First-principles data

Rb2Te (R-3)
functional: an optimally tuned hybrid with spin-orbit coupling
calculated VBM–CBM gap: 3.1 eV
experimental value: Rb2Te (phase not stated): band gap = 3.3 eV

Li₂NiAlO₄ (P2/c, no. 13)
functional: r2SCAN+U
formation energy per atom: -2.3 eV atom⁻¹

Be₃BrF₅ (P1, no. 1)
functional: r²SCAN
formation energy per atom: -3.1 eV atom⁻¹

(SBr₂Cl)(SO₃Cl) (P1̄, no. 2)
functional: r2SCAN+D4
formation energy per atom: -0.6 eV atom⁻¹

Li₃SbO₄ (C2/c, no. 15)
functional: r²SCAN
formation energy per atom: -2.0 eV atom⁻¹

MnTeO₃ (P6₃mc, no. 186)
functional: r2SCAN+U
maximum altermagnetic spin splitting: 0.06 eV
stabilization energy of the best altermagnetic state over the best non-altermagnetic state: 0.0 meV per magnetic atom

CsBaF₃ (R3c, no. 161)
functional: r2SCAN0
calculated VBM–CBM gap: 8.8 eV

TlSbS₂ (C2/c, no. 15)
functional: HSE06+D3
V/N: 26 Å^3/atom
experimental value: TlSbS2 (P-1): volume = 26.66 Å³/atom (diffraction)

K₃Cu₃Sb₂ (R3̄m, no. 166), temperature: 300, doping: 20
functional: a relaxation time of 10 fs in r2SCAN with spin-orbit coupling
n-type PF_max (300 K, τ = 10 fs): 14.5 μW/(cm K²)
maximum p-type power factor at 300 K (τ = 10 fs): 27.5 μW/(cm K²)

K₂MoBr₄ (P4/mmm, no. 123)
functional: r2SCAN+U
maximum local magnetic moment: 2.88 μ_B
saturation magnetization: 0.00 T
lowest energy among non-FM spin configurations, referenced to FM: -54 meV per magnetic atom

YSc₂B₆ (P6/mmm, no. 191)
functional: r²SCAN
volumetric mass density: 4.20 g/cm³
cohesive energy of the solid: 6.28 eV atom⁻¹
density of states at the Fermi level: 0.284 per eV per atom

Ca₂RhRuO₆ (C2/m, no. 12)
functional: r²SCAN
calculated VBM–CBM gap: 0.0 eV

Zn₃SiAs₂Te₂ (P4̄m2, no. 115)
functional: r2SCAN+rVV10
V/N: 24 Å^3/atom

Li₃YI₆ (C2, no. 5)
functional: r2SCAN+rVV10
calculated VBM–CBM gap: 3.5 eV

CsKNiP₂ (Cmcm, no. 63)
functional: HSE06
calculated VBM–CBM gap: 1.8 eV

LiSmSe2 (R-3m)
functional: r2SCAN+rVV10
remark: 4f levels left out
calculated VBM–CBM gap: 1.7 eV

Na₂RuTaO₆ (P2₁/c, no. 14)
functional: r2SCAN+rVV10
maximum local magnetic moment: 1.45 μ_B
saturation magnetization: 0.00 T
lowest energy among non-FM spin configurations, referenced to FM: -120 meV per magnetic atom

MnSbF₈ (C2, no. 5)
functional: r2SCANh
V/N: 13 Å^3/atom

NaH4BO4 (Pba2)
functional: r2SCAN+rVV10
net magnetic moment μ: 0.0 μ_B/atom

CsV(SO₄)₂ (P3̄, no. 147)
functional: r2SCAN+U
incompressibility: 30 GPa

cubic CdIn₂S₄
functional: r2SCAN+rVV10
volumetric mass density: 4.86 g/cm³
cohesive energy of the solid: 3.52 eV atom⁻¹
experimental value: density = 4.93 g/cm³ (spinel)

CoMn4S8 (C2/m)
functional: PBEsol
volumetric mass density: 4.98 g/cm³
density of states at the Fermi level: 0.31 per eV per atom

Th(PO₂Cl₂)(PO₄) (P2₁/c, no. 14)
functional: r2SCAN+rVV10
net magnetic moment μ: 0.0 μ_B/atom

CsAu₂As (Fd3̄m, no. 227)
functional: r²SCAN
volumetric mass density: 5.90 g/cm³
cohesive energy of the solid: 2.95 eV atom⁻¹